DFT results

When GaAlP₂S₈ [#5] is calculated with DFT (LDA), the hole mass (harmonic mean over directions) is 0.660 m_e. When the Fe-Co-Mn-Ni compound FeCoMnNi [#47] (same cell size and shape as FeCoPtNi) is calculated with WC, the density of states within about 0.2 eV of the Fermi level is 1.733 states/eV per atom, the mean Fermi velocity is 2.255 10⁵ m/s, the spin polarisation near the Fermi level is -2.50 % and the largest spin moment on one atom is 2.578 μB. We ran DFT-PBE on zinc-blende CdTe [#216] (uniaxial strain ∥ [111]: +1%) (remark: without LO-TO splitting) and found that its highest zone-center phonon is 130 cm-1. When unstrained CdTe (F-43m) is measured, the highest zone-centre phonon is 141 cm⁻¹ (Raman scattering). We ran MACE-MPA-0 (machine-learned potential) on the manganese telluride MnTe [#194] (+1.5% biaxial (11-20) strain at constant perpendicular cell length) and found that its energy relative to the unstrained cell is 2.543 meV/atom and its mean in-plane stress, positive in tension is 1.130 GPa. We ran rev-vdW-DF2 on Cd₂Si₂As₃Br₃ [#8] and found that its volume is 23.9 Å³/atom. When L12 In₃Sc (uniaxial strain ∥ [111]: -2.4%) is calculated with DFT (LDA), the density of states within about 0.2 eV of the Fermi level is 0.502 states/eV per atom. When the Ti-Mo-Co compound Ti₃Mo₃Co₇ [#160] ((11-20) biaxial strain, ε = +1.5%) is calculated with DFT-PBEsol (remark: doubtful), the energy relative to the unstrained cell is 7.387 meV/atom. When InGa3Se4 [P3m1] is calculated with PET-MAD-S 1.6+D3(BJ) (machine-learned potential), the lowest optical phonon at the zone centre (negative if imaginary) is 12.53 cm⁻¹. When tetragonal rutile VO₂ (spin-restricted) is calculated with WC (remark: doubtful: it includes the strain energy of another functional's geometry), the energy relative to the ferromagnetic start is 46.92 meV per V atom. When Hf₂Ba₂O₅S [#47] (at a pressure of 9 GPa) is calculated with DFT-PBE, the longest distance from O to its first shell of neighbours is 2.322 Å and the change in volume is -5.960 %. We ran DFT-PBEsol on the barium calcium niobium oxide BaCaNb₂O₆ [#225] (same cell size and shape as BaSrNb₂O₆) and found that its Poisson's ratio (Hill average) is 0.301, its longitudinal speed of sound in a polycrystal is 7.113 km/s, its transverse speed of sound in a polycrystal is 3.797 km/s and its elastic Debye temperature is 533.2 K. We ran DFT (LDA) on Y3ScCu4 [Im-3m] (+3% biaxial strain in the (001) plane) and found that its mean in-plane stress, positive in tension is 4.088 GPa. When 2H-GaSb is calculated with DFT-r2SCAN (remark: without LO-TO splitting), the highest zone-center phonon is 226 cm-1. As measured, GaSb (F-43m) has a highest zone-centre phonon of 226 cm⁻¹ (by Raman scattering, on a bulk sample). We ran WC+SOC on AlSb [F-43m] and found that its calculated smallest direct gap is 0.997 eV. When it is measured, the smallest direct gap is 2.22 eV (300 K, optical). When the hafnium zirconium titanium oxide HfZrTi₂O₈ [#8] (+3.38% shear deformation between [010] and [100]) is calculated with DFT-PBE (remark: doubtful), the hole mass (harmonic mean over directions) is 4.956 m_e. We ran DFT (LDA) on the cobalt nickel germanide CoNiGe₄ [#166] and found that its elastic constant C33 is 201.8 GPa and its elastic constant C44 is 44.33 GPa. When MnCr2O4 [I41md] (+1.5% biaxial strain in the (100) plane) is calculated with DFT-PBEsol, the calculated smallest direct gap is 1.090 eV. Experiment gives unstrained MnCr2O4 (Fd-3m) a band gap of 2.5 eV (single crystal, 10 K, optical conductivity onset from reflectivity). We ran DFT-PBEsol on PbSn [R-3m] (-3% biaxial strain in the (10-10) plane) (remark: doubtful) and found that its energy relative to the unstrained cell is 1.260 meV/atom. When SnSi₄C₅ [#119] ((100) biaxial strain, ε = +3%) is calculated with PET-OMAD-S (machine-learned potential), the volume is 11.9 Å³/atom. When Na₃Cs₃O₂Br₂ [#69] is calculated with DFT-PBE, the electron effective mass is 0.35 m_e. We ran PBE+U on FeRbP₃O₉ [#146] and found that its formation energy is -2.58 eV/atom. We ran HSE06@PBE on SnSi₂O₆ [#21] (same cell size and shape as GeSi₂O₆) and found that its calculated band gap is 5.11 eV. When W₂Se₃Te [#25] is calculated with optB88-vdW (remark: doubtful), the hole mass (harmonic mean over directions) is 0.937 m_e. We ran PW91 on Ta2O5 [Cmmm] (-1.5% uniaxial strain along [100]) (remark: doubtful) and found that its electron effective mass is 0.41 m_e.